Task: estimate the vdW-DF3-opt1 result for GeNbO4 [P-421m] ((2,2) superlattice).
Answer: mean atomic volume 10.9 Å³ per atom

Task: estimate the r²SCAN result for NbRu4VZn2 [P4/mmm] ((2,2) superlattice).
Answer: mean atomic volume 14.0 Å³ per atom

Task: estimate the r²SCAN result for GeTiZr [P4/nmm].
Answer: mean atomic volume 18.1 Å³ per atom

Task: estimate the r²SCAN result for AgCuMg4Ru2 [P4/mmm] ((1,1) superlattice).
Answer: mean atomic volume 15.5 Å³ per atom

Task: estimate the GGA-PBEsol result for BaOSrTe [P4/nmm] ((1,1) superlattice).
Answer: mean atomic volume 28.7 Å³ per atom

Q: What does PET-MAD-S 1.6 (machine-learned potential) give for BaCa2Zn2CdIn [R-3m] (2 + 2 superlattice)?
A: The mean atomic volume is 30.0 Å³ per atom.

Q: What does r2SCAN+D3(BJ) give for Ir2W [C2/m]?
A: The mean atomic volume is 14.5 Å³ per atom.

Q: What does HSE give for C2Hf2SSeZr2 [P-6m2] ((1,1) superlattice)?
A: The mean atomic volume is 15.5 Å³ per atom.

Task: estimate the r²SCAN result for Cd2NSc [R-3m].
Answer: mean atomic volume 18.5 Å³ per atom

Task: estimate the GGA-PBEsol result for Ga2SSeTe [Cc].
Answer: mean atomic volume 28.3 Å³ per atom

Q: What does r²SCAN give for B2C2LiNa [P-6m2] ((4,4) superlattice)?
A: The mean atomic volume is 8.5 Å³ per atom.

Task: estimate the r²SCAN result for scheelite-type barium molybdate [I41/a].
Answer: mean atomic volume 16.7 Å³ per atom
Measurements on BaMoO4 (I41/a) find a volume of 16.67 Å³/atom (298 K, diffraction).

Task: estimate the r2SCAN+D4 result for BrClK2 [P4/mmm] ((1,1) superlattice).
Answer: mean atomic volume 33.3 Å³ per atom

Task: estimate the HSE result for Cs2PdSb2 [Cmcm].
Answer: mean atomic volume 40.4 Å³ per atom

Q: What does GGA-PBEsol give for IrMgZn [Amm2]?
A: The mean atomic volume is 14.5 Å³ per atom.

Q: What does r²SCAN give for AlNaTe2 [P-3m1]?
A: The mean atomic volume is 27.0 Å³ per atom.